Q: What does PBEsol give for IrAu3 (Pm-3m)?
A: The heat of formation is 0.4 eV/atom.

Q: What does PET-OMAD-S (machine-learned potential) give for orthorhombic AgCuAl6 intermetallic (#65)?
A: The lowest optical phonon frequency at Γ (imaginary shown as negative) is 87.37 1/cm.

Task: estimate the r2SCAN+rVV10 result for monoclinic SiSeH2 (#8) (on the lattice of SiSH2) (remark: without LO-TO splitting).
Answer: highest Γ-point phonon frequency 4363 1/cm

Q: What does r²SCAN give for GeSiO4 (I41md) (+1% uniaxial strain along [110])?
A: The strain energy is 0.677 meV per atom and the σ (uniaxial, tension positive) is 2.543 GPa.

Q: What does HSEsol give for KLi2As (Pmmn)?
A: The calculated direct gap Eg,dir is 1.371 eV.

Task: estimate the LDA result for rhombohedral Hf3S3Se2Te (#146).
Answer: heat of formation -1.4 eV/atom

Experiment gives GaAs0.4P0.6 (alloy, F-43m) a band gap of 2.1 eV (300 K).
Q: What does HISS give for orthorhombic Ga5P3As2 (#44)?
A: The calculated band gap is 2.3 eV.

Task: estimate the LDA+U result for L21 YCu2In.
Answer: mean density of states in a window of roughly ±0.2 eV centred on EF 0.335 states/eV per atom and average vF 6.673 10⁵ m/s

Task: estimate the PBEsol result for tetragonal magnesium tin nitride (MgSnN2) (#122) (remark: doubtful).
Answer: low-frequency dielectric constant 11

Task: estimate the PET-OMAD-S (machine-learned potential) result for CdZn3SeTe3 (Amm2) (-0.5% biaxial strain in the (010) plane).
Answer: strain energy 0.412 meV per atom and average in-plane stress (σxx + σyy)/2 (tensile > 0) -0.455 GPa

Q: What does SevenNet-l3i5 (machine-learned potential) give for tetragonal cadmium cobalt phosphide (CdCo2P2) (#139)?
A: The heat of formation is -0.4 eV/atom.

Task: estimate the r2SCAN+D3(BJ) result for tetragonal cesium rubidium sulfide (CsRb3S2) (#115) (remark: doubtful: it includes the strain energy of another functional's geometry).
Answer: heat of formation -1.3 eV/atom

Q: What does r2SCANh give for Sn3GeS2Se6 (P3m1) (+0.8% biaxial strain in the (0001) plane)?
A: The calculated direct gap Eg,dir is 1.175 eV.

Q: What does GFN1-xTB (tight binding) give for trigonal GeSiC (#156) (at 9 GPa)?
A: The lowest optical phonon frequency at Γ (imaginary shown as negative) is -43.29 1/cm.

Task: estimate the rVV10 result for La4Te3SeS2 (Pm).
Answer: calculated band gap 1.0 eV

Q: What does SOGGA give for Ti3In (I4/mmm)?
A: The V/N is 17 Å³/atom.

Task: estimate the HSE06 result for trigonal copper gold telluride (CuAuTe2) (#156).
Answer: lowest optical phonon frequency at Γ (imaginary shown as negative) 40.50 1/cm

Q: What does PBEsol give for MgY2Rh (P4/mmm) (remark: without LO-TO splitting)?
A: The highest Γ-point phonon frequency is 212 1/cm.

Q: What does LDA give for hexagonal Zr3ZnPtNiAl3 (#174) (remark: doubtful: the average over energy may be far from the value at the Fermi level itself, and can even change the other way)?
A: The mean density of states in a window of roughly ±0.2 eV centred on EF is 0.433 states/eV per atom.

Task: estimate the LDA result for Ti2Co (I4/mmm) (at 4 GPa).
Answer: mean density of states in a window of roughly ±0.2 eV centred on EF 0.987 states/eV per atom, average vF 2.542 10⁵ m/s and maximum spin magnetic moment on a single atom 0.000 Bohr magnetons

Task: estimate the WC result for tetragonal lanthanum platinum oxide (La2PtO2) (#139).
Answer: effective mass of electrons 0.40 m_e

Q: What does HSE06 give for tetragonal Rb2Ca2SbBi (#99)?
A: The heat of formation is -0.9 eV/atom.

Q: What does r²SCAN give for monoclinic TiGeO4 (#14)?
A: The V/N is 10 Å³/atom.

Q: What does r²SCAN give for tetragonal Zn4S3Se (#115) (at 4 GPa)?
A: The lowest optical phonon frequency at Γ (imaginary shown as negative) is 65.35 1/cm, the ε∞ (isotropic average) is 5.671, the directionally averaged long-wavelength refractive index is 2.381 and the optical anisotropy Δn (ne − no) is -0.003.

Task: estimate the HSE06+BSE result for trigonal magnesium zinc sulfide (MgZnS2) (#156) (+3% uniaxial strain along [1-100], other dimensions held).
Answer: RI at 589 nm (incl. excitons) 2.412

Q: What does vdW-DF-cx give for monoclinic MgAlSiN3 (#4)?
A: The directional harmonic mean hole mass ⟨1/mh*⟩⁻¹ is 1.429 m_e.

Task: estimate the PBEsol result for tetragonal ScPd4CuGa2 intermetallic (#123).
Answer: lowest optical phonon frequency at Γ (imaginary shown as negative) 52.83 1/cm

Task: estimate the HSE06 result for TaRuNiCu (Pmmm) (-2.4% biaxial strain in the (001) plane, other dimensions held) (remark: without LO-TO splitting).
Answer: highest Γ-point phonon frequency 282 1/cm

Q: What does r2SCAN+rVV10 give for trigonal Mo3S4Se2 (#156)?
A: The mean density of states in a window of roughly ±0.2 eV centred on EF is 0.433 states/eV per atom.

Task: estimate the r²SCAN result for rhombohedral HgGa4Sb4S (#160).
Answer: elastic tensor component C44 26.97 GPa, Poisson's ratio νH in the Hill approximation 0.257, vL (polycrystal) 4.012 km s⁻¹, polycrystalline transverse sound velocity 2.293 km s⁻¹ and Debye temperature (elastic) 248.9 K

Q: What does MACE-MPA-0 (machine-learned potential) give for ZrHfTiO (Immm)?
A: The polycrystalline transverse sound velocity is 2.329 km s⁻¹ and the Debye temperature (elastic) is 307.6 K.

Task: estimate the r²SCAN result for tetragonal BeCdSi2As4 (#82).
Answer: V/N 21 Å³/atom